Calculated properties

B1 PY by PET-OMat-S (machine-learned potential) -> volume per atom 22.8 A^3/atom [lab value: volume 22.57 Å³/atom (diffraction)]
Ge2Se3Sn in Cm, #8 by PBEsol -> volume per atom 23.4 A^3/atom
BrF4Na4Tl in C2/m, #12 by PET-MAD-S 1.6 (machine-learned potential) -> volume per atom 16.4 A^3/atom
Mo2Te3S in Cm by r2SCAN+rVV10 -> volume per atom 23.9 A^3/atom
Nb6AlGa in Pm-3 by r²SCAN -> volume per atom 17.3 A^3/atom
GeNaO5Ta in C2/c, #15 by MACE-MPA-0 (machine-learned potential) -> volume per atom 13.5 A^3/atom [lab value: volume 12.84 Å³/atom (diffraction)]
Zn2SnSiO6 in R3 by PBE -> volume per atom 10.2 A^3/atom
ordered InP0.5As0.5 in I-42d, #122 by PET-OMat-S (machine-learned potential) -> volume per atom 28.0 A^3/atom
Al2InN3 in P-3m1 by PET-OMat-S (machine-learned potential) -> volume per atom 9.9 A^3/atom
O4TiW in Imm2, #44 by PBEsol -> volume per atom 16.1 A^3/atom
Ge in Ia-3 by Tersoff (force field) -> volume per atom 21.0 A^3/atom [lab value: Ge (Fd-3m): volume 22.63 Å³/atom (diffraction)]
NaInTe2 in I4/mcm by PET-MAD-S 1.6 (machine-learned potential) -> volume per atom 31.4 A^3/atom [lab value: volume 31.53 Å³/atom (diffraction)]
S4Se2W3 in Cm, #8 by optB88-vdW -> volume per atom 19.3 A^3/atom
BiSbSe2Te in R-3m, #166 by PBE+D3(BJ) -> volume per atom 28.9 A^3/atom
NiPtV in Imm2, #44 by PBE -> volume per atom 13.2 A^3/atom
beta-Ga2O3 in C2/m, #12 by LDA -> volume per atom 10.2 A^3/atom [lab value: volume 10.44 Å³/atom (273 K, diffraction)]
Al3As4B in R3m, #160 by PET-OMAD-S (machine-learned potential) -> volume per atom 20.6 A^3/atom
MoNW in P2/m, #10 by MACE-MPA-0 (machine-learned potential) -> volume per atom 11.9 A^3/atom
Hf2NScZr in Cmcm, #63 by PET-OMat-S (machine-learned potential) -> volume per atom 18.8 A^3/atom
ordered AlTe0.375Se0.375S0.25 in Pm, #6 by PET-OMAD-S+D3(BJ) (machine-learned potential) -> volume per atom 24.6 A^3/atom
Cr2P3W in P-6m2, #187 by MACE-MPA-0 (machine-learned potential) -> volume per atom 12.8 A^3/atom
ordered K0.5Na0.5Ta0.5Nb0.5O3 in F-43m, #216 by MACE-MPA-0+D3(BJ) (machine-learned potential) -> volume per atom 12.8 A^3/atom
ordered SrHf0.5Ti0.5O3 in Fm-3m, #225 by PBE+U -> volume per atom 13.3 A^3/atom
PtSSe3Sn in Pm, #6 by vdW-DF-cx -> volume per atom 22.8 A^3/atom